When Ca3 Cl3 P1 (No. 221) (under +3.6% shear between [110] and [001]) is calculated with PBEsol, the lowest optical-branch frequency at the BZ center (negative for an imaginary mode) is 64.75 cm-1, the mean electronic dielectric constant ε∞ is 4.640 and the static refractive index n(0) averaged over directions is 2.154.

We ran r2SCAN on Al3 In1 N6 Sc2 (No. 8) ((001)-plane biaxial strain: -3%) and found that its directional harmonic mean hole mass ⟨1/mh*⟩⁻¹ is 0.883 mₑ, its strain energy is 26.43 meV/atom and its avg. in-plane stress (+ = tension) is -13.39 GPa.

We ran r2SCAN on Cs2TaNbO6 (Pmm2) (-1.2% biaxial strain in the (001) plane) (remark: doubtful) and found that its me* is 0.56 mₑ.

When La5YO9 (Cm) is calculated with PBEsol, the shortest O nearest-neighbour distance is 2.220 angstrom and the maximum distance from O to its first-shell neighbors is 3.176 angstrom.

We ran MACE-MPA-0 (machine-learned potential) on Co4 Ta1 V1 (No. 216) and found that its compression modulus is 192 GPa.

We ran PBEsol on Al2 Ir1 (No. 123) and found that its a-axis length is 4.253 angstrom, its cell length c is 2.796 angstrom, its mass per unit volume is 8.082 g/cm^3 and its mean nearest-neighbour (NN) spacing is 2.545 angstrom.

When Al2 Ga1 P3 (No. 119) is calculated with HSE06@PBE, the theoretical Eg^dir is 2.593 eV.

We ran non-SCC DFTB (tight binding) on 3C-SiC ((001)-plane biaxial strain: +2%) and found that its volume per atom is 10.9 Å³/atom. Experiment gives unstrained SiC (F-43m) a volume of 10.35 Å³/atom (diffraction).

We ran r2SCAN on Al1 Ga1 O3 (No. 167) and found that its volume per atom is 9.2 Å³/atom.

When Y3Pt2Ga9 (Immm) (+0.5% biaxial strain in the (100) plane) is calculated with PET-MAD-S 1.6 (machine-learned potential), the strain energy is 0.478 meV/atom and the avg. in-plane stress (+ = tension) is 0.827 GPa.

When Cu2 O8 S1 Se1 (No. 38) is calculated with PBEsol, the a-axis length is 6.480 angstrom, the b is 5.384 angstrom, the cell length c is 7.873 angstrom, the mass per unit volume is 4.426 g/cm^3, the mean nearest-neighbour (NN) spacing is 1.637 angstrom and the shortest Se nearest-neighbour distance is 1.659 angstrom.

We ran LDA on a sheet of HfSe2 and found that its a-axis length is 3.679 angstrom, its mean nearest-neighbour (NN) spacing is 2.636 angstrom, its geometric thickness (center to center of the outermost atoms) is 3.121 angstrom, its shortest Se nearest-neighbour distance is 2.636 angstrom and its maximum distance from Se to its first-shell neighbors is 2.636 angstrom.

When B2 ScRu (No. 221) (+3% equibiaxial strain in (111), other strain components zero) is calculated with PET-OMAD-S (machine-learned potential), the strain energy is 25.46 meV/atom and the avg. in-plane stress (+ = tension) is 8.056 GPa.

We ran CHGNet 0.3.0 (machine-learned potential) on GaAlSb2 (Pm) (-0.8% uniaxial strain along [010]) and found that its volume per atom is 29.8 Å³/atom.

We ran PBE on Al2 Ba1 Hf1 O6 (No. 123) (at the lattice parameters of PbAl2HfO6) and found that its theoretical Eg^dir is 2.612 eV.

We ran PBEsol on cubic BaTiO3 (Pm-3m) (-3% biaxial strain in the (111) plane) and found that its strain energy is 30.53 meV/atom and its avg. in-plane stress (+ = tension) is -13.51 GPa.

We ran PBEsol on Ga2 Ge1 O6 Zn1 (No. 87) and found that its volume per atom is 10.9 Å³/atom.

When Cs2 N2 O1 Zn3 (No. 191) is calculated with PBE, the ΔEf is 0.02 eV/atom.

We ran LDA on hexagonal antiperovskite NaBa3N (under +4.5% shear between [0001] and [1-100]) and found that its mean density of states in a window of roughly ±0.2 eV centred on EF is 0.810 states/eV per atom.

We ran PBE on SnGe2C (P-6m2) and found that its volume per atom is 20.1 Å³/atom.

We ran CHGNet 0.3.0 (machine-learned potential) on CdZn2O3 (Cm) (+3% uniaxial strain along [100]) and found that its volume per atom is 13.9 Å³/atom.

We ran r2SCAN on SnSi5C6 (Cm) (+2.4% biaxial strain in the (001) plane, other dimensions held) (remark: doubtful) and found that its me* is 0.30 mₑ.

We ran PBE on Cr1 Sn8 Y2 (No. 123) and found that its magnetic moment per atom is 0.00 Bohr magnetons per atom.

When Bi2 O2 Se1 (No. 139) is calculated with MACE-MPA-0+D3(BJ) (machine-learned potential), the lowest optical-branch frequency at the BZ center (negative for an imaginary mode) is 54.91 cm-1.

When S3 Se3 Sn2 Ti1 (No. 156) is calculated with PET-OMAD-S (machine-learned potential) (remark: doubtful: it includes the strain energy of another functional's geometry), the ΔEf is -0.63 eV/atom.

When VS2 (P-3m1) is calculated with PBE+D3(BJ), the mean density of states in a window of roughly ±0.2 eV centred on EF is 0.701 states/eV per atom and the avg. Fermi velocity vF is 3.335 10⁵ m/s.

When rhombohedral LaAlO3 (No. 167) (+3% equibiaxial strain in (11-20), other strain components zero) is calculated with HSE06@PBE, the theoretical Eg^dir is 5.366 eV. Measurements on unstrained LaAlO3 (R-3c) find a band gap of 5.6 eV (single crystal, optical measurement).

When O4 Si1 Sn1 (No. 4) (external pressure of 1.5 GPa) is calculated with mBJ, the theoretical Eg^dir is 4.241 eV.

We ran RPBE on La1 Mn1 Si2 (No. 63) and found that its mean density of states in a window of roughly ±0.2 eV centred on EF is 0.381 states/eV per atom, its near-EF spin polarization is -17.90 % and its largest local spin magnetic moment μ_spin is 1.932 μ_B. In the lab, it shows an ordered moment of 2.07 μB (for Mn, give or take 0.19, at 2 K, by neutron diffraction, on a powder).

When Ag7 Li1 (No. 225) (at the lattice parameters of LiPd7) is calculated with GFN1-xTB (tight binding), the compression modulus is 247 GPa.

When a freestanding sheet of Bi1 Sb1 Se1 Te2 is calculated with PBE, the theoretical E_gap is 0.56 eV.

We ran GFN1-xTB (tight binding) on Si2CN4 (Aea2) (+2.4% biaxial strain in the (001) plane) and found that its strain energy is 16.37 meV/atom and its avg. in-plane stress (+ = tension) is 7.520 GPa.